| compound | symmetry | system | method | remark | result | measured |
|---|---|---|---|---|---|---|
| intermetallic Ta5NbRu2 | I4/mmm, no. 139 | - | DFT (r2SCAN) | - | atomic volume 17 A^3/atom | - |
| Ba4PTe2I | I4/mmm, no. 139 | - | PBE0+SOC | - | theoretical energy gap 2.1 eV | - |
| Ge13C | I-4m2 | - | DFT (r2SCAN) | - | electronic density of states near the Fermi level (within about 0.4 eV) 0.074 states/eV per atom | - |
| MgCd2Be2Te5 | I-4m2 | +1.12% shear strain between [001] and [110] | PET-OMat-S (machine-learned potential) | - | strain energy 0.257 meV per atom; shear stress τ 0.242 GPa | - |
| intermetallic Zr2AgCu | P4mm, no. 99 | - | r2SCAN+SOC | - | electronic density of states near the Fermi level (within about 0.2 eV) 0.556 states/eV per atom; average band velocity magnitude at E_F 4.927 10⁵ m/s | - |
| intermetallic PtAu4 | I4/m, no. 87 | +0.75% equibiaxial strain in (100) | DFT (r2SCAN) | - | atomic volume 17 A^3/atom | - |
| sodium thallium cadmium selenide NaTlCdSe2 | C2/m, no. 12 | - | DFT (r2SCAN) | - | formation energy from the elements -0.8 eV per atom | - |
| nickel gallate | P-3m1, no. 164 | - | DFT (LDA) | - | electronic density of states near the Fermi level (within about 0.2 eV) 0.233 states/eV per atom; near-E_F spin polarization 49.53 %; maximum local spin moment 1.478 Bohr magnetons | - |
| CuGeSb | P2_13, no. 198 | - | DFT (LDA) | doubtful | electronic density of states near the Fermi level (within about 0.4 eV) 0.448 states/eV per atom | - |
| V3Cr2 | Fmmm | - | DFT (PBEsol) | - | electronic density of states near the Fermi level (within about 0.4 eV) 1.165 states/eV per atom | - |
| Pb4S3Te | Cmmm, no. 65 | - | DFT (LDA) | - | formation energy from the elements -0.5 eV per atom | - |
| Ca2IrGaN | P4/mmm | - | DFT (r2SCAN) | - | formation energy from the elements -0.6 eV per atom | - |
| intermetallic Fe2Pt | Fd-3m, no. 227 | - | PET-OMat-S (machine-learned potential) | - | formation energy from the elements -0.1 eV per atom | - |
| KNa2PO3S | Cm, no. 8 | - | MACE-MPA-0 (machine-learned potential) | - | isotropic shear modulus μ (Hill approximation) 19.64 GPa; isotropic Young's modulus in the Voigt–Reuss–Hill (VRH) scheme 50.02 GPa; polycrystalline Poisson's ratio ν (Hill average) 0.273; polycrystalline P-wave velocity 5.160 km/s; transverse wave speed c_T in a polycrystalline solid 2.881 km/s; Debye temperature from elastic constants 369.9 K | - |
| gallium aluminum antimonide Ga2AlSb3 | I-4m2, no. 119 | uniaxially strained by +3.6% along [100], zero transverse strain | hybrid DFT (HSE06) | - | theoretical minimum direct band gap 0.755 eV | - |
| magnesium cadmium rhodium nitride MgCdRh2N2 | P4/mmm, no. 123 | - | WC | - | atomic volume 13 A^3/atom | - |
| Ga7P2As2Sb3 | R3m | on the lattice of In7P2As2Sb3 | PET-OMat-S (machine-learned potential) | - | lowest ω_opt(Γ) (< 0 if imaginary) 28.14 cm^-1 | - |
| rubidium iodate | Pmn2_1, no. 31 | - | PBE0-1/3+SOC | - | theoretical energy gap 5.5 eV | RbIO3 (R3m): optical gap = 4.0 eV (at an unstated temperature) |
| lanthanum palladium germanide La2Pd3Ge | R-3m, no. 166 | - | PET-OMat-S (machine-learned potential) | without LO-TO splitting | highest Γ-point phonon frequency 197 cm^-1 | - |
| HfRhPtSi | I-4m2 | - | DFT (PBEsol) | without LO-TO splitting | highest Γ-point phonon frequency 289 cm^-1 | - |
| Na5PS | P4/mmm, no. 123 | - | SOGGA | - | CBM effective mass 0.13 mₑ | - |
| titanium tin oxide TiSnO | P3m1, no. 156 | - | vdW-DF3-opt2 | - | electronic density of states near the Fermi level (within about 0.2 eV) 0.487 states/eV per atom; average band velocity magnitude at E_F 3.965 10⁵ m/s | - |
| Ag2AuAsSe4 | I-4, no. 82 | - | TASK | - | theoretical energy gap 0.0 eV | - |
| HfFe4Pd | F-43m | +6.75% shear strain between [110] and [001] | PBEsol+DMFT | - | largest screened d-shell local moment in the paramagnetic phase 1.625 Bohr magnetons; largest instantaneous d-shell moment m_inst 2.285 Bohr magnetons; quasi-particle mass in units of the bare band mass 3.535 | - |